hexagonal Bi3CuTi3Mg2 (space group P6_3/mcm, No. 193) by r²SCAN+rVV10 => maximum atomic magnetic moment μ_max 0.78 Bohr magnetons, μ0M 0.00 T, absolute DOS spin polarization at EF 0.0 %, ferromagnetic stabilization energy relative to the lowest competing magnetic order -36 meV per magnetic atom
Fe2N (space group P63/mmc) by DFT (r2SCAN) => maximum atomic magnetic moment μ_max 2.80 Bohr magnetons, μ0M 0.00 T, absolute DOS spin polarization at EF 0.0 %, ferromagnetic stabilization energy relative to the lowest competing magnetic order -132 meV per magnetic atom [experiment: Fe2N (Pbcn): ordered moment 0.06 μB (for Fe, average moment per Fe); Fe2N (ζ, Pbcn): saturation moment per atom 0.033 μB (0 K)]
K3BaMgAu (space group P4/nmm) by DFT (r2SCAN) => maximum atomic magnetic moment μ_max 0.05 Bohr magnetons, μ0M 0.01 T, absolute DOS spin polarization at EF 17 %
monoclinic Cu2Li3SbO6 (space group C2/c, No. 15) by DFT (r2SCAN) => maximum atomic magnetic moment μ_max 0.59 Bohr magnetons, μ0M 0.00 T, ferromagnetic stabilization energy relative to the lowest competing magnetic order -100 meV per magnetic atom
tetragonal Ni4MgO5 (space group I4/m, No. 87) by DFT (r2SCAN) => maximum atomic magnetic moment μ_max 1.58 Bohr magnetons, μ0M 0.00 T, ferromagnetic stabilization energy relative to the lowest competing magnetic order -146 meV per magnetic atom
trigonal MnCuNaS2 (space group P3m1, No. 156) by r²SCAN+rVV10 => maximum atomic magnetic moment μ_max 4.02 Bohr magnetons, μ0M 0.00 T, ferromagnetic stabilization energy relative to the lowest competing magnetic order -124 meV per magnetic atom
tetragonal Pt2Pd4TiHf (space group I4/mmm, No. 139) by DFT (r2SCAN) => maximum atomic magnetic moment μ_max 0.21 Bohr magnetons, μ0M 0.00 T, absolute DOS spin polarization at EF 0.0 %, ferromagnetic stabilization energy relative to the lowest competing magnetic order -0.6 meV per magnetic atom
cubic ZnRu (space group Pm-3m, No. 221) by DFT (r2SCAN) => maximum atomic magnetic moment μ_max 1.08 Bohr magnetons, μ0M 0.50 T, absolute DOS spin polarization at EF 49 %, ferromagnetic stabilization energy relative to the lowest competing magnetic order 71 meV per magnetic atom
rhombohedral CrLuF6 (space group R-3, No. 148) by r²SCAN+U => maximum atomic magnetic moment μ_max 2.39 Bohr magnetons, μ0M 0.00 T, ferromagnetic stabilization energy relative to the lowest competing magnetic order -1 meV per magnetic atom
orthorhombic CrZrSi (space group Pnma, No. 62) by DFT (r2SCAN) => maximum atomic magnetic moment μ_max 2.72 Bohr magnetons, μ0M 0.00 T, absolute DOS spin polarization at EF 0.0 %, ferromagnetic stabilization energy relative to the lowest competing magnetic order -217 meV per magnetic atom
trigonal NbAs2S2 (space group P3m1, No. 156) by r²SCAN+D3 => maximum atomic magnetic moment μ_max 0.22 Bohr magnetons, μ0M 0.05 T, absolute DOS spin polarization at EF 55 %, ferromagnetic stabilization energy relative to the lowest competing magnetic order 1 meV per magnetic atom
rhombohedral CrMgF6 (space group R-3, No. 148) by r²SCAN+U => maximum atomic magnetic moment μ_max 1.64 Bohr magnetons, μ0M 0.24 T, ferromagnetic stabilization energy relative to the lowest competing magnetic order 1 meV per magnetic atom